Computed values

crystal  symmetry  case  experiment  method  remark  result
trigonal magnesium hexafluorogermanate  P-31c, #163  lattice parameters set to MgTiF6 values  -  HSE06  -  strong-absorption onset (α = 10 μm⁻¹) 8.992 eV; reflectivity at 589 nm 2.380 %; optical constant n at 589 nm 1.365; optical extinction coefficient at a wavelength of 589 nm 0.000; optical constant n at 193 nm 1.427; optical extinction coefficient at a wavelength of 193 nm 0.000
2H-strontium nickelate  -  -  -  PBEsol  -  strong-absorption onset (α = 10 μm⁻¹) 1.724 eV; optical constant n at 589 nm 3.773; optical extinction coefficient at a wavelength of 193 nm 1.027
triclinic Ga2ZnS2TeSe  P1, #1  +0.8% [001] uniaxial strain  -  r2SCAN  -  strong-absorption onset (α = 10 μm⁻¹) 2.787 eV; reflectivity at 589 nm 25.25 %; optical constant n at 589 nm 3.020; optical extinction coefficient at a wavelength of 589 nm 0.036; optical constant n at 193 nm 2.187; optical extinction coefficient at a wavelength of 193 nm 2.149
SrPbGeSe4  Ama2  -  -  r²SCAN+rVV10  -  strong-absorption onset (α = 10 μm⁻¹) 2.372 eV; reflectivity at 589 nm 30.97 %; optical constant n at 589 nm 3.503; optical extinction coefficient at a wavelength of 589 nm 0.145; optical constant n at 193 nm 1.811; optical extinction coefficient at a wavelength of 193 nm 2.013
monoclinic CuBSSe  Cc, #9  -  -  HSE06  -  strong-absorption onset (α = 10 μm⁻¹) 3.850 eV; reflectivity at 589 nm 21.89 %; optical constant n at 589 nm 2.758; optical extinction coefficient at a wavelength of 589 nm 0.000; optical constant n at 193 nm 2.349; optical extinction coefficient at a wavelength of 193 nm 1.793
Ba2CuInO3S  P4/nmm  +3% shear strain between [110] and [001]  -  MN15  -  strong-absorption onset (α = 10 μm⁻¹) 5.128 eV; reflectivity at 589 nm 12.43 %; optical constant n at 589 nm 2.089; optical extinction coefficient at a wavelength of 589 nm 0.000; optical constant n at 193 nm 2.292; optical extinction coefficient at a wavelength of 193 nm 0.596
monoclinic Li8TeSe3O16  P2, #3  -  -  mBJ  -  strong-absorption onset (α = 10 μm⁻¹) 4.869 eV; reflectivity at 589 nm 7.092 %; optical constant n at 589 nm 1.726; optical extinction coefficient at a wavelength of 589 nm 0.000; optical constant n at 193 nm 1.664; optical extinction coefficient at a wavelength of 193 nm 0.264
orthorhombic vanadium pentoxide  Pnma, #62  -  V2O5 (Pmmn): refractive index 2.42  LC-ωPBE  -  strong-absorption onset (α = 10 μm⁻¹) 9.320 eV; reflectivity at 589 nm 8.423 %; optical constant n at 589 nm 1.818; optical extinction coefficient at a wavelength of 589 nm 0.000; optical constant n at 193 nm 1.993; optical extinction coefficient at a wavelength of 193 nm 0.000
orthorhombic carbon disulfide  Cmce, #64  under biaxial strain of -2.4% in the (001) plane, other dimensions fixed  -  r²SCAN+D3(BJ)  -  strong-absorption onset (α = 10 μm⁻¹) 3.314 eV; reflectivity at 589 nm 18.02 %; optical constant n at 589 nm 2.475; optical extinction coefficient at a wavelength of 589 nm 0.000; optical constant n at 193 nm 1.234; optical extinction coefficient at a wavelength of 193 nm 0.070
orthorhombic carbon monoxide  Pnma, #62  at p = 0.5 GPa  CO (P213): refractive index 1.3 (film, at 632.8 nm, 20 K, laser interferometry)  HLE17  -  strong-absorption onset (α = 10 μm⁻¹) 6.869 eV; reflectivity at 589 nm 2.525 %; optical constant n at 589 nm 1.378; optical extinction coefficient at a wavelength of 589 nm 0.000; optical constant n at 193 nm 1.631; optical extinction coefficient at a wavelength of 193 nm 0.001
tetragonal GaTlIr2Fe2Hf2  P-4m2, #115  -  -  LAK  doubtful: so small a gap may close between the k-points  strong-absorption onset (α = 10 μm⁻¹) 1.220 eV; reflectivity at 589 nm 51.63 %; optical constant n at 589 nm 4.567; optical extinction coefficient at a wavelength of 589 nm 2.603; optical constant n at 193 nm 1.910; optical extinction coefficient at a wavelength of 193 nm 2.469
triclinic tungsten thiotetrabromide  P-1, #2  -  -  rev-vdW-DF2  -  strong-absorption onset (α = 10 μm⁻¹) 1.406 eV; reflectivity at 589 nm 28.66 %; optical constant n at 589 nm 2.911; optical extinction coefficient at a wavelength of 589 nm 1.013; optical constant n at 193 nm 1.834; optical extinction coefficient at a wavelength of 193 nm 1.236